Ta3AsP2 [Fdd2] | PBEsol | shear modulus (Hill average): 118.2 GPa | Young's modulus (Hill average): 298.6 GPa | highest zone-centre vibration of the computed cell: 413.0 cm⁻¹ | Poisson's ratio (Hill average): 0.263 | longitudinal speed of sound in a polycrystal: 5.582 km/s | transverse speed of sound in a polycrystal: 3.167 km/s
cubic AlN [F-43m], under uniaxial strain of +0.75% in the [111] direction | r2SCAN | energy relative to the unstrained cell: 0.760 meV/atom | uniaxial stress, positive in tension: 3.385 GPa
ZrV4W [F-43m] | r2SCAN+rVV10 | volume: 15.1 Å³ per atom
HfZrS4 [P2/m] | TASK | calculated band gap: 1.83 eV
Mg3La2Cu [Pmm2] | LDA | calculated band gap: 0.00 eV
thortveitite-type In2Si2O7 | HSE06 | volume: 12.0 Å³ per atom; vs lab value: volume 11.89 Å³/atom (300 K, diffraction)
cubic perovskite CaZrO3 | optB88-vdW | volume: 14.1 Å³ per atom; vs lab value: volume 12.99 Å³/atom (diffraction)
Ti2WNi [P4/mmm] | WC | volume: 14.4 Å³ per atom
Ag5Sn [R32] | PBEsol | bulk modulus: 108 GPa
MgCd4O5 [I-4] | r2SCAN | volume: 15.3 Å³ per atom
Y2SnMoO8 [I-4] | PBEsol | formation energy: -2.69 eV per atom
CdZnO2 [P-4m2], with the lattice vectors of MgZnO2 | r2SCANh | calculated smallest direct gap: 1.270 eV